PbZrO4 (space group P2/c) by r2SCAN+rVV10 -> volume 13.0 Å³ per atom
IrSbSe4 (space group P-1) by r2SCAN+rVV10 -> volume 23.6 Å³ per atom
HoScOs (space group Pnma) by r2SCAN -> volume 21.3 Å³ per atom
LaRh2Si2 (space group I4/mmm) by r2SCAN -> volume 17.6 Å³ per atom
AgAlTe2 (space group Ibam) by r2SCAN+rVV10 -> volume 29.0 Å³ per atom; vs measured: AgAlTe2 (I-42d): volume = 29.31 Å³/atom (diffraction)
Hf2Pt (space group I4/mmm) by r2SCAN -> volume 19.2 Å³ per atom
Ta4W3Ru (space group Im-3m) by r2SCAN -> volume 16.5 Å³ per atom
Mg6VO8 (space group Fm-3m) by r2SCAN+U -> volume 9.9 Å³ per atom
LaZr4S8 (space group R-3m) by r2SCAN -> volume 24.3 Å³ per atom
Fe3Si2O8 (space group P21/c) by r2SCAN+U -> volume 11.0 Å³ per atom
YAlGeO5 (space group Pbam) by r2SCAN -> volume 10.6 Å³ per atom
Sc4SbS3 (space group P6_3/mmc) by r2SCAN+rVV10 -> volume 19.2 Å³ per atom